First-principles data

1. ringwoodite (Mg2SiO4), -0.8% biaxial strain parallel to (001): PET-MAD-S 1.6 (machine-learned potential) mean κ_lat (T = 300 K) 33.26 W/(m K), lattice thermal conductivity perpendicular to the c axis at room temperature 33.77 W/(m K), c-axis lattice thermal conductivity at room temperature 32.24 W/(m K), lattice thermal conductivity (κxx + κyy + κzz)/3 at room temperature with one isotope per element 34.28 W/(m K); vs expt.: unstrained Mg2SiO4 (forsterite, Pnma): thermal conductivity = 3.3 W/(m K) (ceramic), thermal conductivity = 5.13 W/(m K) (295 K), thermal conductivity = 5.15 W/(m K) (295 K)
2. NaLiO (F-43m): GGA-PBEsol (remark: doubtful: the cell and its end members may not have kept one structure) energy of mixing ΔE_mix (reference states: Li2O and Na2O, both in space group Fm-3m) 139.4 meV/atom
3. BeZnS2 (P3m1), -3% biaxial strain parallel to (0001): GGA-PBEsol lattice parameter a 3.486 Å, length of lattice vector c 6.042 Å, density ρ 3.617 g cm⁻³, average nearest-neighbor distance 2.132 Å, smallest first-neighbour distance of zinc 2.247 Å, maximum distance from Zn to its first-shell neighbors 2.286 Å
4. AuIn2 (Fm-3m): r²SCAN volume per atom 23.6 Å³ per atom; vs expt.: volume = 22.91 Å³/atom (diffraction)